Calculated properties

KTlCdBr6 in P312, No. 149; r2SCAN+rVV10; volume: 33.8 A^3/atom
La2CuIn3 in Pmm2; DFT-r2SCAN; volume: 26.8 A^3/atom
Ba3Bi5 in Fdd2, No. 43; r2SCAN+rVV10; volume: 38.7 A^3/atom
LuCmTe3 in Cmcm, No. 63; r2SCAN+rVV10; volume: 31.4 A^3/atom
NaTlCuI3 in P2_1/m, No. 11; r2SCAN+rVV10; volume: 33.6 A^3/atom
Mg3RhAu in Cmcm; DFT-r2SCAN; volume: 16.9 A^3/atom
Mn4(PO4)3 in Cc, No. 9; r2SCAN+U; volume: 11.8 A^3/atom
Na6FeBr2Cl6 in Fm-3m, No. 225; r2SCAN+U+rVV10; volume: 23.9 A^3/atom
Mo2Fe3Ni in P6_3/mmc, No. 194; DFT-r2SCAN; volume: 12.6 A^3/atom
Ni3Au2Zn4 in C2/m, No. 12; DFT-r2SCAN; volume: 13.2 A^3/atom
CaRhPd in Imma, No. 74; DFT-r2SCAN; volume: 18.1 A^3/atom
ZnRhF7 in Imma, No. 74; DFT-r2SCAN; volume: 14.6 A^3/atom
CrAu8In2 in Immm, No. 71; DFT-r2SCAN; volume: 18.6 A^3/atom
Ti4ZnInO2 in P-6m2, No. 187; DFT-r2SCAN; volume: 13.6 A^3/atom
YV2Fe10 in Immm, No. 71; DFT-r2SCAN; volume: 13.4 A^3/atom
PdSn in P6_3/mmc, No. 194; DFT-r2SCAN; volume: 20.1 A^3/atom [lab value: PdSn (Pnma): volume = 18.74 Å³/atom (diffraction)]